First-principles data

Compound, Space group, System, lab value, Functional, Result
orthorhombic Y3Ir, Cmcm, at 4 GPa, -, r2SCAN meta-GGA, cell parameter a 3.859 Å; cell length b 11.88 Å; unit cell dimension c 8.918 Å; crystal density 7.455 g cm⁻³; average nearest-neighbor distance ⟨d_NN⟩ 2.852 Å; shortest center-to-vertex distance in the Y coordination polyhedron 2.830 Å
tetragonal YPd5Se, P4/mmm, -, -, r2SCAN meta-GGA, cell parameter a 4.124 Å; unit cell dimension c 7.138 Å; crystal density 9.575 g cm⁻³; average nearest-neighbor distance ⟨d_NN⟩ 2.663 Å; shortest center-to-vertex distance in the Pd coordination polyhedron 2.568 Å; longest Pd bond length in the first coordination shell 2.916 Å
orthorhombic iron disilicide, Cmce, -3% biaxial strain in the (010) plane, "FeSi2 (Cmce): a = 9.863, b = 7.791, c = 7.833 Å (diffraction, on the paper's own axes); unstrained FeSi2 (Cmce): density = 4.75 g/cm³ (pycnometry)", HSE06 hybrid DFT, cell parameter a 9.485 Å; cell length b 7.775 Å; unit cell dimension c 7.495 Å; crystal density 5.384 g cm⁻³; average nearest-neighbor distance ⟨d_NN⟩ 2.263 Å; shortest center-to-vertex distance in the Fe coordination polyhedron 2.258 Å
wurtz-stannite AgCd2GaS4, -, -3% biaxial strain in the (001) plane, "AgCd2GaS4 (Pmn21): a = 8.139, b = 6.939, c = 6.601 Å (on the paper's own axes); unstrained AgCd2GaS4 (orthorhombic, Pmn21): density = 4.7557 g/cm³ (X-ray density)", r2SCAN meta-GGA, cell parameter a 7.930 Å; cell length b 6.720 Å; unit cell dimension c 6.816 Å; crystal density 4.852 g cm⁻³; average nearest-neighbor distance ⟨d_NN⟩ 2.358 Å; shortest center-to-vertex distance in the S coordination polyhedron 2.263 Å
triclinic C7H7BrN2S, P-1, at 2 GPa, "C7H7BrN2S (P-1): a = 5.531, b = 8.532, c = 9.425 Å (single crystal, 100 K, single-crystal X-ray diffraction, on the paper's own axes)", HSE06+D3, cell parameter a 5.082 Å; cell length b 8.392 Å; unit cell dimension c 9.144 Å; crystal density 2.018 g cm⁻³; average nearest-neighbor distance ⟨d_NN⟩ 1.188 Å
orthorhombic silver dicyanamide, Pnma, -, "a = 16.133, b = 3.612, c = 5.983 Å (diffraction, on the paper's own axes)", r2SCAN meta-GGA, cell parameter a 16.07 Å; cell length b 3.504 Å; unit cell dimension c 6.198 Å; crystal density 3.309 g cm⁻³; average nearest-neighbor distance ⟨d_NN⟩ 1.339 Å; shortest center-to-vertex distance in the N coordination polyhedron 1.171 Å
GePBr, P63mc, at 1 GPa, -, r²SCAN+D3(BJ), cell parameter a 3.598 Å; unit cell dimension c 12.02 Å; crystal density 4.521 g cm⁻³; average nearest-neighbor distance ⟨d_NN⟩ 2.507 Å; shortest center-to-vertex distance in the P coordination polyhedron 2.333 Å; longest P bond length in the first coordination shell 2.333 Å
B8 aluminum arsenide, -, -, "AlAs (zincblende, F-43m): density = 3.76 g/cm³", r2SCAN meta-GGA, cell parameter a 3.752 Å; unit cell dimension c 5.929 Å; crystal density 4.683 g cm⁻³; average nearest-neighbor distance ⟨d_NN⟩ 2.625 Å
InSbGeTe4, -, two-dimensional (2D) nanosheet, -, GGA-PBEsol, cell parameter a 4.219 Å; average nearest-neighbor distance ⟨d_NN⟩ 2.929 Å; thickness t measured between outermost atomic centres 10.49 Å
hexagonal TaNbIr6, P-6m2, +4.5% biaxial strain in the (0001) plane, -, r2SCAN meta-GGA, cell parameter a 5.799 Å; unit cell dimension c 4.349 Å; crystal density 18.71 g cm⁻³; average nearest-neighbor distance ⟨d_NN⟩ 2.738 Å; shortest center-to-vertex distance in the Ir coordination polyhedron 2.731 Å; longest Ir bond length in the first coordination shell 2.941 Å
rhombohedral potassium hexafluorophosphate, R-3, -, KPF6 (phase not stated): density = 2.591 g/cm³, r2SCAN meta-GGA, cell parameter a 7.148 Å; unit cell dimension c 7.026 Å; crystal density 2.949 g cm⁻³; average nearest-neighbor distance ⟨d_NN⟩ 1.772 Å; shortest center-to-vertex distance in the F coordination polyhedron 1.618 Å; longest F bond length in the first coordination shell 1.618 Å
cubic perovskite BaNbO3, Pm-3m, -0.5% biaxial strain in the (111) plane, "unstrained BaNbO3 (perovskite, Pm-3m): a = 4.085 Å (first of two samples, powder diffraction)", r2SCAN meta-GGA, cell parameter a 4.092 Å; crystal density 6.743 g cm⁻³; average nearest-neighbor distance ⟨d_NN⟩ 2.214 Å; shortest center-to-vertex distance in the Nb coordination polyhedron 2.046 Å; longest Nb bond length in the first coordination shell 2.046 Å; perpendicular strain ε_⊥ along the (111) normal 0.444 %